| Formula | Space group | expt. | Method | Result |
|---|---|---|---|---|
| tetragonal K2CrCl4 (potassium tetrachlorochromate(II)) | I4/mmm | - | r²SCAN | largest atomic moment 3.49 μB; magnetisation 0.25 T; lead of parallel spins over the best other order 0.0 meV per magnetic atom |
| tetragonal K2HgO2 | I4/mmm | volume = 21.42 Å³/atom (diffraction) | r²SCAN+rVV10 | volume 20.7 Å³/atom |
| tetragonal cesium perrhenate | I4_1/a | CsReO4 (Pnma): formation enthalpy = -1076 kJ/mol (298 K) | r²SCANh | formation energy -2.01 eV/atom |
| Cd2PtS4 | Cmmm | - | HSE06 with spin-orbit coupling | excess of the least direct gap over the band gap by HSE06 with spin-orbit coupling 0.19 eV; narrowing of HSE06's band gap by spin-orbit coupling -0.01 eV |